| crystal | space group | functional | result |
|---|---|---|---|
| Cs<sub>4</sub>BaAs<sub>2</sub> | C2/c | GGA-PBE | magnetic moment per atom 0.00 Bohr magnetons per atom |
| NiMnSc<sub>2</sub>O<sub>6</sub> | P2<sub>1</sub>/c | derived from a Pourbaix diagram (r2SCAN+U, with tabulated energies of ions and oxides) | max. ΔG<sub>pbx</sub> per Ni atom (pH 0, 1.23 to 1.8 V) 3.08 eV |
| YPtGa<sub>2</sub> | Cmcm | r²SCAN | incompressibility 117 GPa |
| Mn<sub>3</sub>F<sub>8</sub> | C2/m | r2SCAN+U+rVV10 | E<sub>form</sub> -2.80 eV/atom |